Within mBEEF, Pd₆TiY (space group Pmm2) (on the lattice of YTiAu6) is found to have a density of states within about 0.2 eV of the Fermi energy of 0.521 states/eV per atom.

LuHfNO2 (space group Imma) was studied in vdW-DF-C09, where its calculated lowest direct band-gap energy E_dir equals 0.669 eV.

HfSnTe4 (space group C2/m) was studied in HSE06+D3(BJ), where its calculated bandgap energy equals 0.00 eV.

Within HSE06, TlGaF6 (space group R-3) (-1.5% biaxial strain in the (0001) plane) is found to have a calculated bandgap energy of 4.98 eV.

NbTi₄C₃N₂ (space group R3̄m) was studied in r²SCAN, where its density of states within about 0.2 eV of the Fermi energy equals 0.284 states/eV per atom.

Within PBEsol+SOC, Mo₂NbSe₄Te₂ (space group P6̄m2) is found to have a density of states within about 0.2 eV of the Fermi energy of 0.430 states/eV per atom, a largest local magnetic moment (spin contribution) of 0.178 Bohr magnetons and a magnitude of the largest atomic orbital magnetic moment of 0.009 Bohr magnetons.

Within GAM, AgBC4N4 (space group P-43m) (+0.8% biaxial strain in the (001) plane) is found to have a median optical excitation energy of 7.745 eV, an energy relative to the unstrained structure of -0.024 meV/atom and an average in-plane stress (tensile positive) of 0.055 GPa.

Mo₃TiSSe₇ (space group Cm) (at 1 GPa) was studied in r²SCAN+D3(BJ), where its a-axis length equals 25.79 Å, its length of lattice vector b equals 3.306 Å, its c lattice constant equals 5.764 Å, its theoretical density equals 6.382 g cm⁻³, its average nearest-neighbor distance ⟨dNN⟩ equals 2.490 Å and its minimum first-shell distance around Se equals 2.520 Å.

Ru₂P₂SeS (space group P1̄) (P-1 order with 57% unlike pairs) was studied in revTPSS, where its calculated bandgap energy equals 0.46 eV.

Within r²SCAN, Ga₄NAs₃ (space group Cm) (+2.25% shear strain between [010] and [100]) is found to have a density of states within about 0.2 eV of the Fermi energy of 0.029 states/eV per atom, an energy relative to the unstrained structure of 1.310 meV/atom and a shear component of the stress tensor of 0.956 GPa.

Ti3Ru5 (space group P4/mmm) was studied in vdW-DF-cx (remark: doubtful: it includes the strain energy of another functional's geometry), where its formation energy per atom equals -0.34 eV atom⁻¹.

RhIrMnV (space group Pmmm) (+3% biaxial strain in the (001) plane) was studied in PBEsol (remark: doubtful), where its density of states within about 0.2 eV of the Fermi energy equals 0.910 states/eV per atom, its ⟨vF⟩ equals 3.938 10⁵ m/s, its spin polarization around the Fermi energy equals -26.52 %, its largest local magnetic moment (spin contribution) equals 2.219 Bohr magnetons, its E_MAE (easy axis > 0) equals -0.329 meV/atom and its uniaxial magnetocrystalline anisotropy constant Ku (positive for easy axis) equals -3.968 MJ/m³.

Within PBEsol, AgPt₆Fe (space group P4/mmm) is found to have a volume of 14.8 Å³ per atom.

Within PBEsol, magnesium metaborate (space group I4/m) is found to have an incompressibility of 59 GPa.

Within PET-MAD-S 1.6 (machine-learned potential), sodium hexafluorotantalate (space group P4₂/mcm) is found to have an elastic stiffness constant C44 of 0.46 GPa and a Poisson's ratio νH in the Hill approximation of 0.436.

Ba5AgZn4 (space group P4/mmm) was studied in LDA, where its calculated bandgap energy equals 0.00 eV.

C₈H₈OS₂ (space group P1̄) (+1% biaxial strain in the (001) plane) was studied in HSE06+D3(BJ), where its volume equals 10.5 Å³ per atom. When unstrained C8H8OS2 (P-1) is measured, the volume is 10.56 Å³/atom (123 K, diffraction).

Within MACE-MPA-0 (machine-learned potential), MgAl2GeO6 (space group R3) is found to have a formation energy per atom of -2.70 eV atom⁻¹.

Within PET-MAD-S 1.6 (machine-learned potential), CuGe₂P₃ (space group Cc) is found to have a GH of 40.79 GPa, a Young's modulus E in the Hill approximation of 103.9 GPa, a Poisson's ratio νH in the Hill approximation of 0.273, a speed of sound (longitudinal, polycrystalline) of 5.487 km/s, a polycrystalline shear wave velocity of 3.065 km/s and a Debye temperature from elastic wave velocities of 379.2 K. In experiments on CuGe2P3 (sphalerite, F-43m), the Debye temperature is 710 K (calorimetric, high-temperature limit, approximate, from heat capacity at 180-550 K, heat flow calorimetry).

SnNiCu₂O₄ (space group P2/m) (spins up-up-down-down) was studied in AM05+U, where its largest local magnetic moment (spin contribution) equals 1.764 Bohr magnetons and its total energy relative to the ferromagnetically initialised calculation equals -1.598 meV per Ni atom.

Within PBEsol+SOC, La₃Si₂ (space group P4/mbm) is found to have a calculated bandgap energy of 0.00 eV.

GaNi₉Sc₂ (space group P4/mmm) (-2.4% biaxial strain in the (001) plane) was studied in PBEsol, where its net spin moment equals 0.11 Bohr magnetons per atom.

Within PBEsol, KBa2PtO6 (space group P4/mmm) (remark: doubtful) is found to have a density of states within about 0.2 eV of the Fermi energy of 1.085 states/eV per atom.

ScInGa2Se6 (space group Imm2) was studied in PBEsol, where its softest optical mode frequency at q = 0 (negative if unstable) equals -144.9 cm^-1.